Calculated properties

trigonal CoScTeSe [P3m1]
functional: PET-OMat-S (machine-learned potential)
bulk modulus: 58 GPa

monoclinic Al₃GaMg₂O₈ [Cm], neutral vacancy on the O sublattice (site 1 of 8), 28-atom cell, from the pure elements
functional: DFT-PBE
remark: doubtful: it includes the strain energy of another functional's geometry
formation energy: 6.22 eV

orthorhombic Al₂LiNaO₄ [C222₁]
functional: DFT-PBEsol
volume: 11.6 Å³ per atom

wurtzite ZnO [P63mc]
functional: Tersoff (force field)
volume: 11.8 Å³ per atom
experiment: volume = 11.80 Å³/atom (diffraction)

hexagonal Ni₂Ge [P6₃/mmc]
functional: DFT-PBEsol
lattice constant a: 3.974 Å
lattice constant c: 5.013 Å
density: 9.202 g/cm³
mean distance to the nearest neighbour: 2.365 Å
shortest distance between two atoms: 2.295 Å
experiment: a = 3.95, c = 5.04 Å (NiAs type, composition may deviate from nominal)

trigonal MoTaSSe₃ [P3m1]
functional: DFT-r2SCAN
density of states within about 0.4 eV of the Fermi level: 0.336 states/eV per atom

galena (PbS) [Fm-3m]
functional: DFT-PBEsol
computed gap between filled and empty levels: 0.195 eV
computed widest gap near the Fermi level: 0.201 eV
experiment: band gap = 0.41 eV (direct)

TaVRu2 [P4/mmm], (110) surface, 8.3 Å film
functional: DFT-PBEsol
surface energy: 2.94 J/m²